First-principles data

We ran DFT-PBEsol on Ta₅In₃ (space group Cmmm) and found that its Debye temperature (elastic) is 277.1 K.

When Ba2IrCu (space group R3m) is calculated with DFT (LDA), the mean atomic volume is 32.2 Å^3/atom.

We ran r2SCAN+D3(BJ) on Ba₃Mg₃SbAs₂H₃ (space group R3) and found that its ε∞ (isotropic average) is 7.386, its isotropically averaged refractive index n(λ → ∞) is 2.718 and its birefringence (ne − no) is -0.116.

We ran rMS-RPBEl on La2AuGe (space group Amm2) and found that its formation energy is -0.87 eV atom⁻¹.

We ran HSE06+D3(BJ) on NSe (space group C2/c) (at 0.5 GPa) and found that its lowest zone-centre optic mode frequency (negative when imaginary) is 44.66 cm-1.

When rutile (TiO₂) is calculated with HISS, the calculated bandgap energy is 4.20 eV. As measured, TiO2 (P42/mnm) has a band gap of 3.0 eV (rutile, direct).

When MgCd₃Se₂Te₂ (space group Cmm2) is calculated with hybrid DFT (HSE06), the calculated smallest direct gap is 1.738 eV.

When Hg2Zn3Se5 (space group R3m) is calculated with DFT-PBEsol (remark: doubtful), the c-axis lattice thermal conductivity at 300 K is 0.376 W/(m·K).

We ran DFT-PBEsol on Sc₃PTe₂ (space group I4/mmm) and found that its formation energy is -1.33 eV atom⁻¹.

When Zn₂Ge₂P₂SbAs (space group P1) is calculated with DFT (r2SCAN) (remark: without LO-TO splitting), the highest Γ-point phonon frequency is 364 cm-1.

When Ni8Ga (space group I4/mmm) is calculated with DFT-PBEsol, the shear sound speed (polycrystalline) is 3.181 km s⁻¹ and the Debye temperature (elastic) is 481.9 K.

When LiIrTe₂ (space group P6₃/mmc) is calculated with DFT-PBEsol (remark: doubtful), the ε∞ (isotropic average) is 18.16 and the isotropically averaged refractive index n(λ → ∞) is 4.262.

When TlSiO3 (space group P-31m) is calculated with SevenNet-0 (machine-learned potential), the mean atomic volume is 15.3 Å^3/atom.

When Li₂PbS₃ (space group Imm2) is calculated with RS-DDH, the calculated smallest direct gap is 2.087 eV.

When 3R-TaSe2 (space group R3m) (at 6 GPa) is calculated with vdW-DF-cx, the calculated bandgap energy is 0.00 eV. In the lab, TaSe2 (R3m) at ambient pressure shows a band gap of 0 eV (a metal, no gap).

When Zr₃MoW₂Si₃ (space group Amm2) is calculated with optPBE-vdW, the mean atomic volume is 17.1 Å^3/atom.